First-principles data

Task: estimate the WC result for PbSnSe2 (R3m).
Answer: theoretical Eg^dir 1.106 eV

Q: What does DD-PBE0 give for BiI6KSr (No. 149) (in the unit cell of KCaBiI6)?
A: The theoretical Eg^dir is 4.418 eV.

Q: What does LDA give for Ca4Bi2O (I4/mmm) (+1.5% shear strain between [100] and [001])?
A: The theoretical Eg^dir is 1.010 eV.

Q: What does SCAN0 give for CsGe2H6Na (No. 6)?
A: The theoretical Eg^dir is 3.869 eV.

Q: What does HSE06 give for Y5InN6 (P2/m) (+0.8% biaxial strain in the (010) plane)?
A: The theoretical Eg^dir is 1.619 eV, the energy relative to the unstrained structure is 2.089 meV atom⁻¹ and the average in-plane stress (tensile positive) is 2.912 GPa.

Task: estimate the Hartree-Fock result for CaH6LuNa (No. 174).
Answer: theoretical Eg^dir 11.80 eV

Task: estimate the r2SCAN+D4 result for B1 calcium oxide (+3.6% [110]/[001] shear strain).
Answer: theoretical Eg^dir 4.503 eV
Experimentally, unstrained CaO (NaCl type, Fm-3m) has a smallest direct gap of 6.88 eV (single crystal, 2 K, direct gap at X point).

Q: What does HSE06 give for Au2HgSiS2Se2 (Fmm2) (on the lattice of Ag2HgSiS2Se2)?
A: The theoretical Eg^dir is 0.447 eV.

Q: What does DD-r2SCANH give for HI2K (No. 140) (+1.5% (001) biaxial strain)?
A: The theoretical Eg^dir is 6.027 eV.

Task: estimate the HSE06 result for ordered Ga0.625Al0.375P (No. 156) (in the unit cell of Ga5Al3As8).
Answer: theoretical Eg^dir 2.004 eV

Q: What does HSEsol give for BeCsSb (No. 187)?
A: The theoretical Eg^dir is 1.296 eV.

Q: What does HSE06 give for ScInSe2 (R3m)?
A: The theoretical Eg^dir is 1.859 eV.

Task: estimate the B3PW91 result for aluminum nitride (No. 136) (-2% (110) biaxial strain).
Answer: theoretical Eg^dir 5.832 eV
In the lab, AlN (F-43m) shows a smallest direct gap of 5.93 eV (film, spectroscopic ellipsometry).

Q: What does M11 give for monoclinic gallium(III) sulfide (No. 9) (-0.5% [010] uniaxial strain)?
A: The theoretical Eg^dir is 7.836 eV.
Measurements on unstrained Ga2S3 (monoclinic, Cc) find a band gap of 3.05 eV (single crystal, 300 K, thermoreflectance).

Q: What does HSE06 give for F8SiSr2 (No. 12) (+2% [001] uniaxial strain)?
A: The theoretical Eg^dir is 8.835 eV, the energy relative to the unstrained structure is 1.870 meV atom⁻¹ and the uniaxial stress σ (positive in tension) is 2.043 GPa.

Task: estimate the HSE06+D3 result for AgBS2 (No. 15).
Answer: theoretical Eg^dir 3.087 eV

Q: What does GW (G₀W₀@HSE06) give for As2Ga5P2Sb (No. 160)?
A: The theoretical Eg^dir is 0.949 eV.

Task: estimate the HSE06 result for copper aluminum disulfide (No. 156).
Answer: theoretical Eg^dir 2.796 eV
Experimentally, CuAlS2 (I-42d) has a band gap of 3.49 eV (300 K, optical).

Q: What does r2SCAN0 give for CaPZn (No. 12)?
A: The theoretical Eg^dir is 2.080 eV.

Q: What does HSE06 give for BeMgSe2 (No. 122)?
A: The theoretical Eg^dir is 3.675 eV.

Q: What does r2SCAN give for Cu2MgGeSe4 (I-42m)?
A: The theoretical Eg^dir is 0.461 eV.

Task: estimate the HSE12 result for BIn2P3 (No. 119).
Answer: theoretical Eg^dir 1.334 eV

Task: estimate the r2SCANh result for HNSr (No. 107).
Answer: theoretical Eg^dir 3.027 eV

Task: estimate the HSE06+D3 result for chlorine monofluoride (No. 14) (under an applied pressure of 6 GPa).
Answer: theoretical Eg^dir 3.744 eV